Computed values

According to Boltzmann equation in r2SCAN, Ag1 Cu1 Hg1 S4 Sn1 in I$\bar{4}$ has a share of the lattice thermal conductivity that is tunnelling between modes at 300 K by the Boltzmann equation in r2SCAN of 10.79 % and a mean width of the phonons, as a share of their frequency, at 300 K by the Boltzmann equation in r2SCAN of 4.02 %. At the Boltzmann equation in r2SCAN level, Cu1 Ga1 Ge1 Te4 in I$\bar{4}$ shows a share of the lattice thermal conductivity that is tunnelling between modes at 300 K by the Boltzmann equation in r2SCAN of 0.89 %, a ratio of the best direction's lattice thermal conductivity to the worst's at 300 K by the Boltzmann equation in r2SCAN of 1.01, a lattice thermal conductivity in its worst direction at 300 K by the Boltzmann equation in r2SCAN of 4.91 W/(m K), a mean width of the phonons, as a share of their frequency, at 300 K by the Boltzmann equation in r2SCAN of 1.37 % and a mean lattice thermal conductivity at 300 K by the Boltzmann equation in r2SCAN of 4.94 W/(m K). According to Boltzmann equation in r2SCAN, Li4OsH6 in R-3c has a share of the lattice thermal conductivity that is tunnelling between modes at 300 K by the Boltzmann equation in r2SCAN of 9.45 %, a ratio of the best direction's lattice thermal conductivity to the worst's at 300 K by the Boltzmann equation in r2SCAN of 1.44, a lattice thermal conductivity in its worst direction at 300 K by the Boltzmann equation in r2SCAN of 3.69 W/(m K), a mean width of the phonons, as a share of their frequency, at 300 K by the Boltzmann equation in r2SCAN of 5.96 % and a mean lattice thermal conductivity in r2SCAN at 300 K of 4.23 W/(m K). According to Boltzmann equation in r2SCAN, RbY(SeO3)2 in Pnma has a share of the lattice thermal conductivity that is tunnelling between modes at 300 K by the Boltzmann equation in r2SCAN of 30.49 %, a ratio of the best direction's lattice thermal conductivity to the worst's at 300 K by the Boltzmann equation in r2SCAN of 2.53, a lattice thermal conductivity in r2SCAN at 300 K in the worst direction of 0.70 W/(m K), a mean width of the phonons, as a share of their frequency, at 300 K by the Boltzmann equation in r2SCAN of 4.61 % and a mean lattice thermal conductivity at 300 K by the Boltzmann equation in r2SCAN of 1.14 W/(m K). According to Boltzmann equation in r2SCAN+rVV10, Ag1 Al1 Cd1 Te3 in Cm has a share of the lattice thermal conductivity that is tunnelling between modes at 300 K by the Boltzmann equation in r2SCAN of 3.58 %, a ratio of the best direction's lattice thermal conductivity to the worst's at 300 K by the Boltzmann equation in r2SCAN of 1.32, a lattice thermal conductivity in its worst direction at 300 K by the Boltzmann equation in r2SCAN of 1.55 W/(m K), a mean width of the phonons, as a share of their frequency, at 300 K by the Boltzmann equation in r2SCAN of 3.27 % and a mean lattice thermal conductivity in r2SCAN with dispersion forces at 300 K of 1.7 W/(m K). According to Boltzmann equation in r2SCAN, ordered BeGeAs$_{0.5}$P$_{1.5}$ in C2 has a share of the lattice thermal conductivity that is tunnelling between modes at 300 K by the Boltzmann equation in r2SCAN of 0.10 %, a ratio of the best direction's lattice thermal conductivity to the worst's at 300 K by the Boltzmann equation in r2SCAN of 1.09, a lattice thermal conductivity in its worst direction at 300 K by the Boltzmann equation in r2SCAN of 49.62 W/(m K), a mean width of the phonons, as a share of their frequency, at 300 K by the Boltzmann equation in r2SCAN of 0.26 % and a mean lattice thermal conductivity at 300 K by the Boltzmann equation in r2SCAN of 51.51 W/(m K). According to Boltzmann equation in r2SCAN, tetragonal Mg$_{2}$TiO$_{4}$ has a share of the lattice thermal conductivity that is tunnelling between modes at 300 K by the Boltzmann equation in r2SCAN of 6.23 %, a ratio of the lattice thermal conductivity in r2SCAN at 300 K in the best direction to that in the worst of 1.01, a lattice thermal conductivity in r2SCAN at 300 K in the worst direction of 12.63 W/(m K), a mean width of the phonons, as a share of their frequency, in r2SCAN at 300 K of 1.7 % and a mean lattice thermal conductivity at 300 K by the Boltzmann equation in r2SCAN of 12.66 W/(m K). At the Boltzmann equation in r2SCAN level, As4 Fe1 in C222$_{1}$ shows a share of the lattice thermal conductivity that is tunnelling between modes at 300 K by the Boltzmann equation in r2SCAN of 0.78 %, a ratio of the best direction's lattice thermal conductivity to the worst's at 300 K by the Boltzmann equation in r2SCAN of 1.28, a lattice thermal conductivity in its worst direction at 300 K by the Boltzmann equation in r2SCAN of 10.05 W/(m K), a mean width of the phonons, as a share of their frequency, at 300 K by the Boltzmann equation in r2SCAN of 0.43 % and a mean lattice thermal conductivity in r2SCAN at 300 K of 11.1 W/(m K). According to Boltzmann equation in r2SCAN, Lu2 O7 Si2 in C2/m has a share of the lattice thermal conductivity that is tunnelling between modes at 300 K by the Boltzmann equation in r2SCAN of 2.43 %, a ratio of the best direction's lattice thermal conductivity to the worst's at 300 K by the Boltzmann equation in r2SCAN of 1.59, a lattice thermal conductivity in r2SCAN at 300 K in the worst direction of 7.07 W/(m K), a mean width of the phonons, as a share of their frequency, at 300 K by the Boltzmann equation in r2SCAN of 1.64 % and a mean lattice thermal conductivity at 300 K by the Boltzmann equation in r2SCAN of 9.22 W/(m K). In the lab, it shows a thermal conductivity of 8.7 W/(m K) (polycrystal, 295 K, steady-state thermoreflectance). According to Boltzmann equation in r2SCAN, orthorhombic BaGeO$_{3}$ has a share of the lattice thermal conductivity that is tunnelling between modes at 300 K by the Boltzmann equation in r2SCAN of 17.86 %, a ratio of the best direction's lattice thermal conductivity to the worst's at 300 K by the Boltzmann equation in r2SCAN of 1.82, a lattice thermal conductivity in its worst direction at 300 K by the Boltzmann equation in r2SCAN of 1.07 W/(m K), a mean width of the phonons, as a share of their frequency, at 300 K by the Boltzmann equation in r2SCAN of 4.26 % and a mean lattice thermal conductivity in r2SCAN at 300 K of 1.48 W/(m K). At the Boltzmann equation in r2SCAN level, Ga2 Ge1 S1 in I$\bar{4}$2d shows a share of the lattice thermal conductivity that is tunnelling between modes at 300 K by the Boltzmann equation in r2SCAN of 2.29 %, a ratio of the best direction's lattice thermal conductivity to the worst's at 300 K by the Boltzmann equation in r2SCAN of 1.01, a lattice thermal conductivity in its worst direction at 300 K by the Boltzmann equation in r2SCAN of 9.29 W/(m K), a mean width of the phonons, as a share of their frequency, in r2SCAN at 300 K of 1.6 % and a mean lattice thermal conductivity in r2SCAN at 300 K of 9.34 W/(m K). At the Boltzmann equation in r2SCAN level, CaLa4Si3O13 in P63 shows a share of the lattice thermal conductivity that is tunnelling between modes at 300 K by the Boltzmann equation in r2SCAN of 28.23 %, a ratio of the best direction's lattice thermal conductivity to the worst's at 300 K by the Boltzmann equation in r2SCAN of 1.13, a lattice thermal conductivity in its worst direction at 300 K by the Boltzmann equation in r2SCAN of 1.80 W/(m K), a mean width of the phonons, as a share of their frequency, at 300 K by the Boltzmann equation in r2SCAN of 2.79 % and a mean lattice thermal conductivity in r2SCAN at 300 K of 1.88 W/(m K). Experimentally, CaLa4Si3O13 (P63/m) has a thermal conductivity of 1.9 W/(m K) (single crystal, along c).